DFT results

crystal; symmetry; case; functional; result; experiment
KBe2BO3F2; R32; -; r2SCAN+D3(BJ); formation energy per atom -3.02 eV per atom; -
SnGeBi4Se8; -; sheet, +0.5% biaxial strain in its plane; r2SCAN; "energy relative to the unstrained structure 0.281 meV/atom; avg. in-plane σ_2D (tension > 0) 0.518 N/m"; -
Hg2Zn2STe3; Pm; -; PET-OMAD-S (machine-learned potential); formation energy per atom -0.26 eV per atom; -
CoNi6Al; P4/mmm; -; PBE; volume per atom 11.1 A^3/atom; -
WGeSi; I4mm; -; PBE+SOC; "DOS near E_F (about ±0.2 eV) 0.156 states/eV per atom; ⟨v_F⟩ 4.762 10⁵ m/s"; -
MgPbN2; R-3m; -; PBEsol; "ρ 8.720 g/cm3; mean nearest-neighbor separation 2.302 angstrom; length of lattice vector a 3.286 angstrom; lattice constant c 15.85 angstrom; average nearest-neighbor distance at the 6-coordinate Pb site 2.332 angstrom"; -
Ag3In; P-3m1; +1.2% biaxial strain in the (0001) plane; r2SCAN; theoretical electronic band gap 0.00 eV; -
MnAu3B2C2; P-6m2; on the lattice of MnRh3B2C2; PBEsol; net magnetization 0.17 μ_B/atom; -
TiMn2Pd3; P31m; -; PBE; formation energy per atom -0.31 eV per atom; -
NiSi2; Fm-3m; -; LDA+SOC; volume per atom 12.7 A^3/atom; volume = 13.17 Å³/atom (diffraction)
SnGe; Imm2; +2% uniaxial strain along [010]; vdW-DF-cx; volume per atom 29.5 A^3/atom; -
FeCoSeTe; Pmm2; -2.25% biaxial strain in the (001) plane, other dimensions held; RPBE; theoretical electronic band gap 0.00 eV; -